Calculated properties

| formula | space group | system | experiment | functional | result |
|---|---|---|---|---|---|
| trigonal Br6CdSn2 | P-31m | - | - | hybrid DFT (HSE06) | calculated minimum direct energy gap 2.999 eV |
| In2Al5P6As | R3m | -0.75% biaxial strain in the (11-20) plane | - | DFT (r2SCAN) | calculated minimum direct energy gap 2.337 eV |
| orthorhombic CNNaO | Cmcm | - | - | MS0 | calculated minimum direct energy gap 5.348 eV |
| orthorhombic GeHgSe4Sr | Ama2 | - | band gap = 2.42 eV (powder) | DFT (r2SCAN) | calculated minimum direct energy gap 1.528 eV |
| tetragonal ordered Cs0.5Na0.5Br | P4/nmm | -1.5% biaxial strain in the (001) plane | - | optB88-vdW | calculated minimum direct energy gap 4.006 eV |
| Hf2Pt2S6TeSe | P1 | - | - | r2SCAN50 | calculated minimum direct energy gap 3.374 eV |
| γ-glycine (C2H5NO2) | P31 | - | optical gap = 4.86 eV (UV-vis transmission) | rVV10 | calculated minimum direct energy gap 4.912 eV |
| monoclinic CdClS2Sb | C2/m | - | - | hybrid DFT (HSE06) | calculated minimum direct energy gap 2.355 eV; Voigt–Reuss–Hill shear modulus 16.89 GPa; Young's modulus (Voigt–Reuss–Hill average) 41.77 GPa; polycrystalline Poisson's ratio ν (Hill average) 0.237; polycrystalline P-wave velocity 3.301 km s⁻¹; vt (polycrystal) 1.939 km s⁻¹ |
| CuPt-ordered In0.5Ga0.5As | R3m | - | In0.5Ga0.5As (alloy, F-43m): band gap = 0.81 eV | GW (G₀W₀@HSE06) | calculated minimum direct energy gap 0.707 eV; median ħω of optical transitions 4.522 eV |
| CdSeSnTe | - | two-dimensional crystal, -1% biaxial strain in its plane | - | DFT (r2SCAN) | calculated minimum direct energy gap 0.267 eV |
| monoclinic AlCl6Sb | C2/m | - | - | r2SCAN50 | calculated minimum direct energy gap 7.144 eV |
| trigonal Ba3Mg4Sb6Zn2 | P31m | - | - | hybrid DFT (HSE06) | calculated minimum direct energy gap 1.238 eV; hole conductivity effective mass (directional harmonic mean) 0.208 m_0 |
| rhombohedral BiLaO6Sn2 | R-3 | - | - | PBE0@PBE | calculated minimum direct energy gap 3.071 eV |
| monoclinic C2H6Cd | P21/c | - | - | DFT (LDA) | calculated minimum direct energy gap 3.664 eV |
| orthorhombic CP4Si2 | Aea2 | - | - | hybrid DFT (HSE06) | calculated minimum direct energy gap 1.242 eV |
| triclinic C24H16F4I2N2 | P-1 | - | - | RS-DDH | calculated minimum direct energy gap 5.338 eV |
| triclinic C6H8I4Hg2N2 | P-1 | - | - | rVV10 | calculated minimum direct energy gap 1.929 eV |
| triclinic C10H14O4Pd | P-1 | - | - | rVV10 | calculated minimum direct energy gap 2.056 eV |
| rhombohedral magnesium gallium oxide | R3m | - | - | DD-RSH-CAM | calculated minimum direct energy gap 5.917 eV |
| orthorhombic ordered In0.5Ga0.25Al0.25N | Amm2 | - | - | hybrid DFT (HSE06) | calculated minimum direct energy gap 1.803 eV |
| monoclinic Cd5HgS3Se2Te | Cm | -0.8% biaxial strain in the (001) plane | - | hybrid DFT (HSE06) | calculated minimum direct energy gap 1.063 eV; strain energy Es 0.931 meV per atom; average in-plane normal stress (+ tensile, − compressive) -0.550 GPa |
| C2H6Hg | P21/c | at 2 GPa | - | DFT (LDA) | calculated minimum direct energy gap 4.120 eV |
| tetragonal ordered Zr0.5Ti0.5FeIrAl | P-4m2 | - | - | HSE12 | calculated minimum direct energy gap 2.170 eV |
| hexagonal MoS6W2 | P-6m2 | - | - | HSE03 | calculated minimum direct energy gap 1.776 eV |